{"formula": "RbFeCr2O8", "sg": "C2/m, #12", "xc": "DFT (r2SCAN)", "cell volume per atom [Å3/atom]": 15.9}
{"formula": "Y2CoAl6", "sg": "Fm-3m, #225", "xc": "DFT (PBE)", "cell volume per atom [Å3/atom]": 18.2}
{"formula": "potassium pyrosulfate", "sg": "P1, #1", "xc": "DFT (PBEsol)", "cell volume per atom [Å3/atom]": 16.6, "experiment": "K2S2O7 (C2/c): volume 14.95 Å³/atom (diffraction)"}
{"formula": "TaOs", "sg": "Pm-3m, #221", "xc": "DFT (r2SCAN)", "cell volume per atom [Å3/atom]": 15.9}
{"formula": "Fe2SeS3", "sg": "Pc, #7", "xc": "r2SCAN+rVV10", "cell volume per atom [Å3/atom]": 14.1}
{"formula": "Li2VF5", "sg": "C2/c, #15", "xc": "r2SCAN+U", "cell volume per atom [Å3/atom]": 10.4}
{"formula": "SmHg3", "sg": "Pm-3m, #221", "xc": "DFT (r2SCAN)", "cell volume per atom [Å3/atom]": 24.7}
{"formula": "ε-iron oxyhydroxide", "sg": "Pmn21, #31", "xc": "DFT (r2SCAN)", "cell volume per atom [Å3/atom]": 8.2, "experiment": "volume 8.19 Å³/atom (diffraction)"}
{"formula": "Co4As9Te3", "sg": "R3, #146", "xc": "DFT (PBE)", "cell volume per atom [Å3/atom]": 19.6}
{"formula": "magnesium tin nitride", "sg": "R-3m, #166", "xc": "DFT (r2SCAN)", "cell volume per atom [Å3/atom]": 11.2}
{"formula": "copper tungsten selenide", "sg": "I-42m, #121", "xc": "optB86b-vdW", "cell volume per atom [Å3/atom]": 23.6}
{"formula": "wurtzite-stannite copper zinc germanium sulfide", "xc": "r2SCAN+rVV10", "cell volume per atom [Å3/atom]": 18.3}
{"formula": "BaCaP2S6", "sg": "Pc, #7", "xc": "DFT (PBE)", "cell volume per atom [Å3/atom]": 25.0}
{"formula": "MnAlSi", "sg": "P4/nmm, #129", "xc": "DFT (PBE)", "cell volume per atom [Å3/atom]": 12.2}
{"formula": "Se6Br4", "sg": "C2/m, #12", "xc": "r2SCAN+D4", "cell volume per atom [Å3/atom]": 31.8}
{"formula": "CuAl", "sg": "P4/mmm, #123", "xc": "DFT (r2SCAN)", "cell volume per atom [Å3/atom]": 12.9, "experiment": "CuAl (C2/m): volume 14.03 Å³/atom (diffraction)"}
{"formula": "BaGdMoO4", "sg": "Cmcm, #63", "xc": "r2SCAN+U", "cell volume per atom [Å3/atom]": 14.8}
{"formula": "CsCl3", "sg": "P4/mmm", "xc": "DFT (r2SCAN)", "cell volume per atom [Å3/atom]": 40.8}
{"formula": "RbCoO2", "sg": "Pna21, #33", "xc": "hybrid DFT (HSE06)", "cell volume per atom [Å3/atom]": 16.7}
{"formula": "LiC3I", "sg": "P-1, #2", "xc": "r2SCAN+rVV10", "cell volume per atom [Å3/atom]": 17.1}
{"formula": "KVN2", "sg": "Cmce, #64", "xc": "DFT (r2SCAN)", "cell volume per atom [Å3/atom]": 17.1}
{"formula": "NaVWO6", "sg": "P-1, #2", "xc": "DFT (r2SCAN)", "cell volume per atom [Å3/atom]": 12.5}
{"formula": "CoRuP", "sg": "Pnma, #62", "xc": "DFT (r2SCAN)", "cell volume per atom [Å3/atom]": 12.6}
{"formula": "Ti2TaGeB4", "sg": "P3m1, #156", "xc": "DFT (r2SCAN)", "cell volume per atom [Å3/atom]": 10.6}